Computed values

With HSE06@PBE, we obtain for NaMgHBr2 [P2/m] (using the NaMgHCl2 cell parameters) a computed electronic band gap of 5.00 eV.
Calculations on a 2D form of TaWTe4 with r2SCAN yield a vacuum work function of 4.99 eV.
With r2SCAN, we obtain for In2GeSiO7 [Cm] (-1% (010) biaxial strain) a computed minimum direct energy gap of 3.273 eV.
With r2SCAN, we obtain for a 2D form of BiTeI (bismuth tellurium iodide) (biaxially strained in plane by -0.75%) (remark: doubtful) an ionization potential (IP) of 5.78 eV.
Calculations on GeS (germanium(II) sulfide) [R3m] (-1.5% (0001) biaxial strain) with PBE yield a mean atomic volume of 20.9 A^3/atom. In the lab, unstrained GeS (Pnma) shows a volume of 20.48 Å³/atom (diffraction).
Calculations on BaPbGe2O6 [P4/mmm] with PBEsol yield a mean atomic volume of 11.7 A^3/atom.
Calculations on SnGeSi2S8 [P3] with PBE0@PBE yield a computed minimum direct energy gap of 2.804 eV.
With HSE06@PBE, we obtain for MgZnO2 [P3m1] a computed minimum direct energy gap of 3.591 eV. In the lab, MgZnO2 (alloy, P63mc) shows a band gap of 4.5 eV (film).
With PBE, we obtain for PtAl5 [P4/mmm] a density ρ of 5.728 g/cc, an average nearest-neighbor distance of 2.772 angstrom, a lattice parameter along the a axis of 2.869 angstrom, a c of 11.62 angstrom and a mean distance between the platinum site and the 12 closest atoms of 2.746 angstrom.
With PBEsol, we obtain for SiSn [P3m1] a formation energy from the elements of 0.17 eV atom⁻¹.
Calculations on Se [P3121] (+1% uniaxial strain along [0001]) with r2SCAN+D3(BJ) (remark: doubtful: it relaxed to a cell whose proportions differ from the given one's by over 8%) yield an electron effective mass of 0.20 m_0.
Calculations on RuCoPtAg [Pmmm] (P = 1.5 GPa) with MACE-MPA-0 (machine-learned potential) yield a mean atomic volume of 14.4 A^3/atom.
With PET-OMAD-S (machine-learned potential), we obtain for InGa3Al2N6 [Cm] (-1% (001) biaxial strain) a strain energy per atom of 2.918 meV per atom and a mean in-plane normal stress in the tension-positive convention of -4.031 GPa.
Calculations on AgCrS2 (silver chromium disulfide) [R-3m] with PBEsol yield a net spin moment of 0.00 μ_B/atom.
With HSE06@PBE, we obtain for AlBNP [P-6m2] (+1% uniaxial strain along [11-20]) a computed minimum direct energy gap of 0.807 eV.
With PET-OMat-S (machine-learned potential), we obtain for CuRuIrNi [F-43m] a mean atomic volume of 13.1 A^3/atom.